Calculated properties

| Formula | Space group | Case | Method | Remark | E_vac − EF [eV] | experimental value |
|---|---|---|---|---|---|---|
| IrCuAl4 (11-20) | R-3m | 8.3 Å film | r²SCAN | - | 4.55 | - |
| gamma′-Cu3Al (001) | - | 13.7 Å film | GGA-PBEsol | - | 4.50 | - |
| Co2Pd (11-20) | P-3m1 | 3.9 Å film | GGA-PBE | - | 4.53 | - |
| face-centered cubic rhodium (111) | - | 4.4 Å film | r²SCAN | - | 5.19 | work function 5.46 eV (single crystal, (111) face, recommended value from a review of measurements) |
| TiCrSi2 (100) | Imm2 | 5.9 Å film | GGA-PBEsol | doubtful | 3.77 | - |
| WTiC2 (11-20) | R-3m | 7.6 Å film | r²SCAN | - | 4.08 | - |
| ZrTe2 | P-3m1 | sheet, 2 layers | PBE+D3(BJ) | - | 4.89 | - |
| Cu4Al | R-3m | (10-11) surface, 6.8 Å film | r²SCAN | - | 4.28 | - |
| ZrSnTe (100) | P4/nmm | 6.2 Å film | GGA-PBE | - | 4.26 | - |
| WMo4 | Fmmm | (010) surface, 8.9 Å film | GGA-PBE | - | 4.34 | - |
| YCu2Ge2 (100) | I4/mmm | 4.0 Å film | GGA-PBEsol | - | 4.27 | - |
| VReSi4 (100) | C2/m | 7.7 Å film | GGA-PBEsol | - | 4.50 | - |